Formula  Symmetry  System  Method  Remark  Result  measured
TaSbO5  #107  P = 2.5 GPa  PBEsol  -  cell parameter a 5.270 Å; lattice parameter c 9.095 Å; calculated density 5.031 g/cc; mean distance to the closest neighbouring atom 1.883 Å; shortest O nearest-neighbour distance 1.842 Å; first-shell O bond distance (max.) 1.914 Å  -
Cr5Sr5O14  #164  -  PBE+U  -  calculated E_g sampled on the k-grid (possibly larger than the full-zone gap, set to 0 when less than 0.1 eV) 0.00 eV  -
Cd3Pd  #221  -  PBE  -  bulk modulus K 83 GPa  -
In2Sc3Y2N7  #44  -  PBE  -  m_e* 0.31 m_0  -
rhombohedral antimony  #166  -1% uniaxial strain parallel to [11-20]  PBE  -  calculated band-gap energy 0.0 eV  unstrained Sb (amorphous): band gap 0.1 eV
hexagonal-diamond germanium  #194  -  revPBE  -  frequency of the lowest Γ-point optical mode (negative values denote imaginary frequencies) 51.77 1/cm  -
1T-tin(IV) selenide  -  under biaxial strain of +1% in the (0001) plane  HSE06+D3(BJ)  -  calculated band-gap energy 0.9 eV  SnSe2 (P-3m1): band gap 1.0 eV (n-type)
Zr2NiP  P21/m  +2.4% biaxial strain in the (001) plane, other dimensions held  PBE  -  DOS near E_F (about ±0.2 eV) 0.802 states/eV per atom; strain-induced change in total energy 20.82 meV atom⁻¹; average in-plane stress (σ_xx + σ_yy)/2 (tensile > 0) 7.823 GPa  -
In2Sc5N7  #12  under biaxial strain of -2.25% in the (001) plane  SCAN  -  m_e* 0.41 m_0  -
aluminium niobate  #30  (100) biaxial strain, ε_∥ = -2.25%, ε_⊥ = 0  PBEsol  without LO-TO splitting  highest-frequency Γ mode without LO–TO splitting 914 1/cm  -
Sc2InAlO6  P-6m2  at 16 GPa  r2SCAN  -  m_e* 0.67 m_0  -
TiMoS3Se  P3m1  -1.5% uniaxial strain along [11-20]  LDA  -  DOS near E_F (about ±0.2 eV) 0.232 states/eV per atom; strain-induced change in total energy 1.736 meV atom⁻¹; longitudinal stress in uniaxial tension (+) or compression (−) -1.958 GPa  -
L12 PdCu3  Pm-3m  -  PBEsol  -  bulk modulus K 176 GPa  -
RbAgGeF6  P3m1  -0.8% uniaxial strain along [0001]  PET-OMAD-S+D3(BJ) (machine-learned potential)  -  V/N 14 Å³/atom  -
Ga8Se7S  P3m1  at 1.5 GPa  PBE0@PBE  -  calculated band-gap energy 2.2 eV  -
alpha-gallium trifluoride  -  -  r2SCAN  -  m_e* 0.51 m_0  -
Zr2Au  #139  -  PBE  doubtful  DOS near E_F (about ±0.2 eV) 0.523 states/eV per atom; average v_F 4.212 10⁵ m/s  -
ordered In0.25Ga0.75Se  #8  -  PBE+D3(BJ)  -  V/N 26 Å³/atom  -
TiO2  P42/mnm  on the lattice of SnO2  MACE-MPA-0 (machine-learned potential)  -  elastic stiffness constant C44 66.50 GPa; Voigt-Reuss-Hill Poisson ratio ν_VRH 0.200; polycrystalline P-wave velocity 6.954 km s⁻¹; aggregate shear-wave velocity V_S 4.258 km s⁻¹; Debye temperature from elastic constants 602.5 K  unstrained TiO2 (P42/mnm): C44 123.8 GPa (single crystal, 300 K); unstrained TiO2 (rutile, P42/mnm): Poisson's ratio 0.28, longitudinal speed of sound 9.253 km/s (single crystal, 298 K, Hill average from single-crystal constants, ultrasonic pulse), transverse speed of sound 5.14 km/s (polycrystal), Debye temperature 760 K
Ga2AlInO6  R3  -  SevenNet-0 (machine-learned potential)  -  V/N 10 Å³/atom  -
ordered GeS0.5Se1.5  #5  -  HSE06+D3(BJ)  -  calculated direct band gap 2.658 eV  -
HfGe2NbO8  #21  -2.4% uniaxial strain parallel to [010]  PBE  -  V/N 13 Å³/atom  -
GaMn  #221  -  PBE  not the ground state  calculated density 7.279 g/cc; mean distance to the closest neighbouring atom 2.643 Å; cell parameter a 3.052 Å; average nearest-neighbor distance at the 8-coordinate Ga site 2.643 Å  -
AlGaInN3  #186  -  PBEsol  doubtful  static k value 11  -
ordered Hf0.75Ti0.25O2  #65  -  LDA  -  calculated band-gap energy 1.7 eV  -
AuPd2  #194  P = 6 GPa  EAM (force field)  -  V/N 15 Å³/atom  -
Na2H2SbBr  Pm  -  PBE0@PBE  -  calculated band-gap energy 1.7 eV  -
beta-GaCo  -  under biaxial strain of -3% in the (001) plane  r2SCAN  -  V/N 11 Å³/atom  unstrained GaCo (Pm-3m): volume 11.98 Å³/atom (diffraction)
PtSn2SSe5  -  2D form, biaxially strained in plane by +3%  LDA  doubtful  conduction band minimum below the vacuum level 5.1 eV  -
NbZrC2  #166  -  PBEsol  -  V/N 12 Å³/atom  -
NiPtCoCu  #47  -  PET-OMat-S (machine-learned potential)  -  frequency of the lowest Γ-point optical mode (negative values denote imaginary frequencies) 127.5 1/cm  -
NbZrCN  #160  -  PET-OMAD-S (machine-learned potential)  -  ΔE_f -1.2 eV per atom  -